Calculated properties

Cu1 O4 Y2 in I4/mmm; PBEsol+DMFT; largest persistent d-electron local moment in the paramagnet 0.226 Bohr magnetons; largest unscreened (instantaneous) d-shell local moment 0.795 Bohr magnetons; quasiparticle mass enhancement factor m*/m_b 2.034
CO2 in P42/mnm; optB88-vdW; c33 16.73 GPa; c44 9.49 GPa; ν_VRH 0.314 [expt.: CO2 (Pa-3): Poisson's ratio 0.26 (80 K)]